Calculated properties

HISS gives a 2D sheet of Ac2 Br2 Si1 (P$\bar{3}$m1) (1 layer thick) a computed lowest direct band-gap energy E$_{dir}$ of 1.074 eV.

r2SCAN+rVV10 gives the neutral $\mathrm{Li_{i}}$ defect in Cs1 Mn1 Te2 (P$\bar{1}$) (32 atoms per supercell, pure elements as reference) (remark: doubtful: it includes the strain energy of another functional's geometry) a ΔE$_f$ of -1.01 eV.

OFR2 gives the $\mathrm{Mo_{W}}$ defect in C1 Hf1 Ru1 W1 (P$\bar{6}$m2) (1 out of 8) (remark: doubtful: it includes the strain energy of another functional's geometry) a substitutional energy of -0.04 eV.

DFT-PBEsol predicts that TiNbMnRu (P4mm) has a bulk modulus K of 233 GPa.

HISS predicts that a (010) slab of Cu2 F6 La1 (C2/m) (8.1 Å slab) has an electron affinity (EA) of 4.70 eV.

DFT-HSE06 predicts that H substituting for O (site 3 of 3) in Ta2Cr2O11 (R-3m) (1 in 22) (remark: doubtful: it includes the strain energy of another functional's geometry) has a substitutional energy of 2.44 eV.

DFT (LDA) predicts that Co2 Ir1 (C2/m) has a net spin moment of 1.04 Bohr magnetons per atom.

HSE03 predicts that Ag3 Pt13 (P$\bar{6}$m2) has a density of states within about 0.4 eV of the Fermi energy of 0.817 states/eV per atom.

DFT-HSE06 gives the neutral $\mathrm{Ga_{Al}}$ defect (next to 4 Al, 4 Ga and 4 Nb) in ordered NbGa$_{1.5}$Al$_{1.5}$ (P$\bar{4}$m2) (32 atoms per supercell, pure elements as reference) (remark: doubtful: it includes the strain energy of another functional's geometry) a ΔE$_f$ of 0.26 eV.

BEEF-vdW gives the neutral $\mathrm{V_{Cu}}$ defect (site 2 of 2) in Ca1 Cu6 Pd6 (C2/m) (26 atoms per supercell, pure elements as reference) (remark: doubtful: it includes the strain energy of another functional's geometry) a ΔE$_f$ of 0.83 eV.

r2SCAN+D3(BJ)-ATM gives a (11$\bar{2}$0) slab of Cu1 Ga1 Zr1 (P$\bar{6}$m2) (4.1 Å slab) a density of states within about 0.2 eV of the Fermi energy of 1.151 states/eV per atom.

DFT (LDA) predicts that iron pernitride (Pnnm) has a net spin moment of 0.00 Bohr magnetons per atom.

DFT-HSE06 predicts that Zn2CdHgTeSe3 (Cm) has a volume per atom of 27.5 Å^3/atom.

PET-OMat-S (machine-learned potential) gives Mn1 Ni1 S1 Se3 (Cm) (remark: doubtful: it includes the strain energy of another functional's geometry) a mixing enthalpy with respect to C2/m MnNiS$_4$ and C2/m MnNiSe$_4$ of -7.706 meV atom⁻¹.

vdW-DF-cx predicts that Co4 Nb1 Sc1 (F$\bar{4}$3m) has a density of states within about 0.4 eV of the Fermi energy of 1.296 states/eV per atom.

MACE-MPA-0 (machine-learned potential) predicts that the neutral $\mathrm{O_{i}}$ defect in Br6 Cs2 Ta1 (Fm$\bar{3}$m) (36 atoms per supercell, pure elements as reference) has a ΔE$_f$ of -2.49 eV.

DFT-r2SCAN gives a (10$\bar{1}$0) slab of In1 La1 Ni2 (R$\bar{3}$m) (7.7 Å slab) a density of states within about 0.2 eV of the Fermi energy of 0.653 states/eV per atom.

DFT-HSE06 gives a (10$\bar{1}$0) slab of As2 S1 Sc3 (P$\bar{3}$m1) (6.5 Å slab) a density of states within about 0.2 eV of the Fermi energy of 0.704 states/eV per atom.

DFT (LDA) gives a (100) slab of In5 N2 P2 Sb1 (I$\bar{4}$m2) (7.8 Å slab) (remark: doubtful) a workfunction of 4.42 eV.

DFT-r2SCAN gives the (100) surface of BeZn2Te3 (Imm2) (4.2 Å film) an ionization potential (IP) of 5.69 eV.

evGW0@r2SCAN predicts that the $\mathrm{N_{P}}$ defect in As3 Mg2 P1 Sn2 (C2) (1 out of 4) has a computed largest E$_g$ near the Fermi energy of 1.041 eV and a computed HOMO-LUMO energy gap ΔE$_{HL}$ of 1.041 eV.

DFT-HSE06 gives Cd substituting for Al in GdAlO3 perovskite (Pnma) (12.5% Cd) a computed largest E$_g$ near the Fermi energy of 5.896 eV, a computed HOMO-LUMO energy gap ΔE$_{HL}$ of 0.548 eV, a net spin magnetization integrated over the cell of 57 Bohr magnetons and a maximum local spin moment of 6.936 Bohr magnetons. Experiment gives undoped GdAlO3 (Pnma) an optical gap of 7.08 eV (host exciton energy).

DFT-PBEsol predicts that a (001) slab of Hf4 S1 (P2/c) (11.4 Å slab) has a density of states within about 0.2 eV of the Fermi energy of 1.021 states/eV per atom.

rev-vdW-DF2 predicts that ordered W$_{0.2}$Mo$_{0.8}$Ge$_2$ (Fmmm) has a density of states within about 0.4 eV of the Fermi energy of 0.257 states/eV per atom.

TM predicts that the neutral $\mathrm{Al_{i}}$ defect in ordered In$_{0.2}$Al$_{0.8}$N (Imm2) (50 atoms per supercell, pure elements as reference) (remark: doubtful: it includes the strain energy of another functional's geometry) has a ΔE$_f$ of 4.73 eV.

DFT-r2SCAN predicts that the (10-11) surface of Pt2Ag3 (R-3m) (7.2 Å film) has a specific surface energy of 1.47 J/m2.

PBEsol+D3(BJ) gives Mg substituting for In (site 2 of 2) in In3Ga2AlAs6 (P2) (1 in 6) a computed largest E$_g$ near the Fermi energy of 0.204 eV and a computed HOMO-LUMO energy gap ΔE$_{HL}$ of 0.000 eV.

DFT-HSE06 gives V2CuGa (P21/m) a density of states within about 0.2 eV of the Fermi energy of 0.318 states/eV per atom.

DFT (LDA) predicts that the neutral $\mathrm{V_{In}}$ defect (site 6 of 6) in As2 In3 P1 (P3m1) (48 atoms per supercell, pure elements as reference) (remark: doubtful: it includes the strain energy of another functional's geometry) has a ΔE$_f$ of 3.41 eV.

DFT-r2SCAN gives the neutral $\mathrm{V_{Ta}}$ defect (14-fold site) in Fe1 Nb4 Ta3 (P4/mmm) (32 atoms per supercell, pure elements as reference) a ΔE$_f$ of 2.94 eV.

DFT-HSE06 gives ordered W$_{0.4}$Mo$_{0.6}$ (I4/mmm) a density of states within about 0.2 eV of the Fermi energy of 0.374 states/eV per atom.

DFT-HSE06 gives CaNiN (P42/mmc) a density of states within about 0.4 eV of the Fermi energy of 0.366 states/eV per atom.